First-principles data

Crystal & Space group & System & Functional & Remark & Highest phonon wavenumber at q = 0 (without LO–TO splitting) [cm-1] & expt. \\
\hline
trigonal lithium thiogallate & P$\bar{3}$m1 & +1.5% biaxial strain parallel to (0001) & GGA-PBEsol & without LO-TO splitting & 366 & - \\
tetragonal GeO$_{8}$Zr$_{3}$ & P4/mmm & - & SevenNet-l3i5 (machine-learned potential) & without LO-TO splitting & 669 & - \\
HfWTaC3 & P3m1 & - & PET-OMAD-S (machine-learned potential) & without LO-TO splitting & 689 & - \\
orthorhombic PtSi$_{4}$TaTi$_{2}$ & Pmmm & - & PET-OMat-S (machine-learned potential) & without LO-TO splitting & 384 & - \\
delta1-molybdenum mononitride & - & +0.8% biaxial strain parallel to (0001) & DFT-LDA & without LO-TO splitting & 523 & - \\
hexagonal CuGa$_{2}$N$_{4}$Sn & P$\bar{6}$m2 & - & PET-MAD-S 1.6 (machine-learned potential) & without LO-TO splitting & 828 & - \\
h-BN-type magnesium oxide & - & -2.4% biaxial strain parallel to (11$\bar{2}$0) & rigid-ion Morse (force field) & without LO-TO splitting & 652 & unstrained MgO (rocksalt, Fm-3m): highest zone-centre phonon 396.5 cm⁻¹ (single crystal, 295 K, infrared reflectance) \\
hcp Mg & P63/mmc & -3.6% biaxial strain in the (11-20) plane & GGA-PBEsol & without LO-TO splitting & 281 & unstrained Mg (hcp, P63/mmc): highest zone-centre phonon 7.23 THz (290 K, Γ3+ mode, from force-constant fit to measured phonon data) \\
orthorhombic zirconium germanate & Cmmm & - & GGA-PBE & without LO-TO splitting & 757 & ZrGeO4 (I41/a): highest zone-centre phonon 802 cm⁻¹ (powder, Raman spectroscopy) \\
tetragonal cadmium diarsenide & I4$_{1}$22 & +3% (001) biaxial strain, out-of-plane dimension fixed & CHGNet 0.3.0 (machine-learned potential) & without LO-TO splitting & 205 & - \\
chalcopyrite copper indium diselenide & I$\bar{4}$2d & -1.5% biaxial strain parallel to (001) & PET-OMat-S+D3(BJ) (machine-learned potential) & without LO-TO splitting & 218 & unstrained CuInSe2 (I-42d): highest zone-centre phonon 212 cm⁻¹ (unpolarised far-infrared reflectivity) \\
monoclinic AlN$_{2}$Sc & C2/m & +1% biaxial strain parallel to (001) & GGA-PBEsol & without LO-TO splitting & 707 & - \\
monoclinic Cr$_{3}$P$_{2}$Ru$_{3}$ & Pm & - & PET-OMat-S (machine-learned potential) & without LO-TO splitting & 426 & - \\
rhombohedral Au$_{4}$In$_{7}$Sb & R3m & - & SevenNet-0 (machine-learned potential) & without LO-TO splitting & 106 & - \\
tetragonal BiOCl & P4/nmm & at 6 GPa & PBE+D3(BJ) & without LO-TO splitting & 483 & - \\
NiAg & R-3m & - & MACE-MPA-0 (machine-learned potential) & without LO-TO splitting & 211 & - \\
tetragonal Ag$_{3}$Al$_{4}$ & I4/mmm & - & PET-OMAD-S (machine-learned potential) & without LO-TO splitting & 297 & - \\
Mo3InS3 & P63/m & - & r2SCAN meta-GGA & without LO-TO splitting & 352 & - \\
trigonal C$_{2}$HfSi & P3m1 & - & GGA-PBE & without LO-TO splitting & 837 & - \\
tetragonal BaHfO$_{6}$SrTi & P4/mmm & - & MACE-MPA-0 (machine-learned potential) & without LO-TO splitting & 771 & - \\
trigonal AsHfI & P3m1 & - & PET-OMAD-S+D3(BJ) (machine-learned potential) & without LO-TO splitting & 214 & - \\
tetragonal BrClInTl & P4mm & - & MACE-MPA-0 (machine-learned potential) & without LO-TO splitting & 123 & - \\
GaNaSSe & - & two-dimensional structure, at the lattice parameters of InGaSSe & CHGNet 0.3.0 (machine-learned potential) & without LO-TO splitting & 219 & - \\
cubic Bi$_{2}$CaLaO$_{6}$ & Fm$\bar{3}$m & - & MACE-MPA-0 (machine-learned potential) & without LO-TO splitting & 671 & - \\